We ran HSE06 on Ge1 O4 Rh1 (Cmmm, #65) (-1% [010] uniaxial strain) and found that its near-Fermi-level density of states (DOS, window half-width ≈ 0.2 eV) is 0.323 states/eV per atom, its strain-induced change in total energy is 1.791 meV per atom and its tension-positive uniaxial stress is -5.896 GPa.
When C3 Hf1 Nb1 Ta1 (Imm2, #44) (-1.5% [100] uniaxial strain) is calculated with HSE06, the near-Fermi-level density of states (DOS, window half-width ≈ 0.2 eV) is 0.249 states/eV per atom, the strain-induced change in total energy is 4.429 meV per atom and the tension-positive uniaxial stress is -8.251 GPa.
When Ni1 Pt1 Si1 (P4/nmm, #129) is calculated with r2SCAN, the 300 K lattice-scattering resistivity in the basal plane is 9.364 micro-ohm cm, the c-axis resistivity due to electron-phonon scattering at 300 K is 11.80 micro-ohm cm, the e-ph coupling constant is 0.115 and the electron mean free path λ (300 K) is 29.86 nm. Experimentally, Ni1 Pt1 Si1 (P-62m) has a resistivity of 273 μΩ cm (polycrystal, 300 K, four-probe).
When lithium iodide (P3̄m1, #164) is calculated with HSE06+D3 (remark: without LO-TO splitting), the top zone-centre optical mode is 289 1/cm. In the lab, LiI (Fm-3m) shows a highest zone-centre phonon of 144 cm⁻¹ (film, far-infrared transmission).
We ran r2SCAN on Co7 Ir1 (Fm3̄m, #225) and found that its average volume per atom is 11.5 A^3/atom.
When Cu2 P2 Zr1 (P3̄m1, #164) (+4.5% [0001] uniaxial strain) is calculated with r2SCAN, the average volume per atom is 15.8 A^3/atom.
When double perovskite Ca₂LaTaO₆ is calculated with MACE-MPA-0+D3(BJ) (machine-learned potential), the lowest q = 0 optical phonon frequency ν_opt (minus sign if imaginary) is -40.32 1/cm.
When scheelite scandium orthovanadate (ε_biax = +0.75% in the (001) plane) is calculated with r2SCANh, the average volume per atom is 10.4 A^3/atom. Experimentally, unstrained ScVO4 (I41/amd) has a volume of 11.72 Å³/atom (diffraction).
When B2 Ba1 Ga2 O7 (R32, #155) is calculated with HSE06, the theoretical energy gap is 5.72 eV.
We ran RPA@r2SCAN on AlB2-type niobium diboride and found that its formation enthalpy is -0.73 eV atom⁻¹. As measured, NbB2 (P6/mmm) has a formation enthalpy of -219 kJ/mol (298 K, calorimetry).
We ran PBEsol on Cd2 In1 N1 (P6₃/mmc, #194) (remark: without LO-TO splitting) and found that its top zone-centre optical mode is 337 1/cm.
We ran HISS on Ga1 Ti3 Zn2 (P4/mmm, #123) (ε_biax = +1.5% in the (001) plane) (remark: without LO-TO splitting) and found that its top zone-centre optical mode is 254 1/cm.